GW (G0W0 from PBE) gives GeSiO4 (Cmmm) (-1.5% biaxial strain in the (001) plane) a calculated minimum vertical band gap of 5.816 eV.

LDA+U predicts that β-MnO2 (P42/mnm) has a largest on-site spin moment of 2.485 μ_B. In the lab, MnO2 (P42/mnm) shows an ordered moment of 2.34 μB (for Mn).

DFT (PBEsol) gives B2 NiAl (Pm-3m) (+1.2% uniaxial strain along [001]) a mean atomic volume of 11.8 Å3/atom. When unstrained NiAl (Pm-3m) is measured, the volume is 11.96 Å³/atom (diffraction).

MACE-MPA-0 (machine-learned potential) gives ZrTa2N3 (C2/m) a formation enthalpy of -1.21 eV atom⁻¹.

SCAN gives SrPbTi2O6 (P4/mmm) a calculated E_g of 2.36 eV. In experiments on Pb0.5Sr0.5TiO3 (alloy), the optical gap is 3.55 eV (film).

HSE06@PBE predicts that K2S3 (potassium trisulfide) (Cmc2_1) ((001)-plane biaxial strain: -3%) has a calculated E_g of 2.22 eV.

DFT (r2SCAN) gives Mg2LuTaO6 (P4/mmm) an electron effective mass m* of 0.27 m_0.

DFT (PBEsol) gives a sheet of ZrSSe (on the lattice of SnSSe) a VBM depth below vacuum of 5.92 eV.

DFT (PBEsol) gives NiAuSn8 (C222) a mean atomic volume of 23.5 Å3/atom.

DFT (PBE) predicts that CoIrGeSi (Pmn2_1) (remark: doubtful: it relaxed to a cell whose proportions differ from the given one's by over 8%) has a formation enthalpy of -0.34 eV atom⁻¹.

DFT (PBE) gives argutite (germania) (input structure in space group 58, Pnnm) a formation enthalpy of -1.61 eV atom⁻¹. In the lab, it shows a formation enthalpy of -580.1 kJ/mol (298.15 K).

PBE0@PBE predicts that diopside (CaMgSi2O6) (C2/c) has a calculated E_g of 7.54 eV.

PW91 predicts that Zr3TiZnAl3 (Pm) (remark: doubtful) has a DOS(E_F) of 0.856 states/eV per atom.

SevenNet-0 (machine-learned potential) gives MgPdTe4 (P21/c) (remark: without LO-TO splitting) a highest-frequency Γ mode without LO–TO splitting of 189 cm⁻¹.

DFT (PBEsol) gives CuCrO2 (cuprous chromite) (C2/m) a mean distance between the copper site and the 2 closest atoms of 1.839 Å.

MACE-MPA-0 (machine-learned potential) gives ScInO3 (R32) (under 8 GPa) a mean atomic volume of 12.1 Å3/atom.

DFT (PBEsol) gives VSi (Cmmm) a N(E) within ~0.4 eV of E_F of 0.735 states/eV per atom.

optB88-vdW gives ScGaO3 (Pnma) (remark: doubtful: it includes the strain energy of another functional's geometry) a formation enthalpy of -2.91 eV atom⁻¹.

PET-MAD-S 1.6 (machine-learned potential) gives NiMoAl10 (P312) (-1.5% equibiaxial strain in (0001), other strain components zero) a total energy per atom referenced to zero strain of 5.952 meV per atom and a ⟨σ_∥⟩ (tension positive) of -4.636 GPa.

SCAN predicts that TiTaW6 (Pmmm) (+0.8% biaxial strain in the (001) plane) has a N(E) within ~0.2 eV of E_F of 0.502 states/eV per atom.

DFT (PBEsol) gives L12 PdCu3 (Pm-3m) (+2% biaxial strain in the (111) plane) (remark: without LO-TO splitting) a highest-frequency Γ mode without LO–TO splitting of 248 cm⁻¹.

DFT (PBEsol) predicts that Zn4Ga2O7 (P6_3/mmc) (+1.5% strain applied along the [11-20] axis) has an electron effective mass m* of 0.17 m_0.

PBE+D3(BJ) gives TiSnS3Se (P3m1) a lowest ω_opt(Γ) (< 0 if imaginary) of 31.25 cm⁻¹.

DFT (PBE) predicts that ordered Sr0.5Ca0.5TiO3 (P4/mmm) (remark: doubtful) has a direction-averaged hole mass m_h (harmonic mean) of 1.169 m_0.

rigid-ion Morse (force field) gives ordered Mg0.5Zn0.5O (P-6m2) (+1.6% strain applied along the [0001] axis) a mean atomic volume of 11.1 Å3/atom.

DFT (PBEsol) predicts that K3As (potassium arsenide) (P6_3/mmc) (with the lattice vectors of K3P) has an elastic stiffness c33 of 39.65 GPa, an elastic stiffness c44 of 5.96 GPa, a ν_VRH of 0.301, a polycrystalline longitudinal elastic wave velocity v_l of 3.578 km/s, an aggregate shear-wave velocity V_S of 1.910 km/s and a θ_D from the mean sound velocity of 195.6 K.

DFT (PBEsol) gives GeBi2S2Te2 (I-4m2) (under 2 GPa) a mean atomic volume of 27.9 Å3/atom.

WC gives TiHfCN (P4/mmm) a N(E) within ~0.2 eV of E_F of 0.283 states/eV per atom and an average band velocity magnitude at E_F of 6.878 10⁵ m/s.

Stillinger-Weber (force field) predicts that ordered CdS0.125Se0.5Te0.375 (P3m1) has a mean atomic volume of 29.5 Å3/atom.

SevenNet-l3i5+D3(BJ) (machine-learned potential) predicts that LaTaO4 (lanthanum tantalate) (P-4m2) (remark: doubtful) has a formation enthalpy of -2.99 eV atom⁻¹.

DFT (PBEsol) gives In5GaP6 (P31m) a direction-averaged hole mass m_h (harmonic mean) of 0.159 m_0.

DFT (PBE) predicts that ordered Cd0.25Zn0.75S (P3m1) ((10-10)-plane biaxial strain: -0.75%) has a cell parameter along the c axis of 12.86 Å, a ρ_calc of 4.242 g/cm^3, a mean distance to the closest neighbouring atom of 2.369 Å, a minimum first-shell distance around Zn of 2.340 Å, a longest Zn–neighbour distance in the first coordination sphere of 2.388 Å and a lattice strain perpendicular to the (10-10) planes of 0.659 %.